HfCu (Pm-3m); PBEsol; volume per atom: 16.3 Å3/atom
H2PbNi2As2O10 (C2/m); LDA (remark: not the ground state; doubtful: it includes the strain energy of another functional's geometry); formation energy per atom: -1.25 eV/atom
AlLi<sub>2</sub>PTe (P4/mmm), in the Li<sub>2</sub>GaPTe lattice; PBEsol; minimum optical phonon frequency ω<sub>min</sub> at the Γ point (imaginary modes negative): -29.51 1/cm
B2Al2N3P (Pm); MS2; calculated energy band gap: 1.62 eV
TiCs<sub>3</sub>F<sub>7</sub> (P4/mbm), -1.2% isotropic strain within the (001) plane; PET-MAD-S 1.6 (machine-learned potential); E(ε) − E(0): 0.686 meV per atom; direction-averaged in-plane stress σ<sub>ip</sub> (positive for tension): -0.479 GPa
MnCuAlSn (P4mm); PBEsol; a-axis lattice constant: 3.094 angstrom; lattice constant c: 6.264 angstrom; mass density: 7.316 g/cm3; average nearest-neighbour interatomic distance: 2.623 angstrom; d<sub>min</sub>(Al–first shell): 2.561 angstrom; longest Al bond length in the first coordination shell: 2.583 angstrom
NaH (Fm-3m); MACE-MPA-0 (machine-learned potential); volume per atom: 14.4 Å3/atom; vs observed: volume 14.53 Å³/atom (diffraction)
MoZrHf<sub>2</sub>C<sub>4</sub> (C2/m), applied [100]–[010] shear of +4.5%; PBEsol; average DOS within approximately ±0.2 eV of the Fermi level: 0.357 states/eV per atom
Ga<sub>3</sub>P<sub>2</sub>Sb (P3m1); r2SCAN; volume per atom: 23.1 Å3/atom
RuCo3Si8 (C2/m); PBE; average DOS within approximately ±0.4 eV of the Fermi level: 0.427 states/eV per atom
Mg2SSe (R-3m); PBEsol; volume per atom: 18.8 Å3/atom
L12 Pt3Ag (Pm-3m); PBE; average DOS within approximately ±0.2 eV of the Fermi level: 0.869 states/eV per atom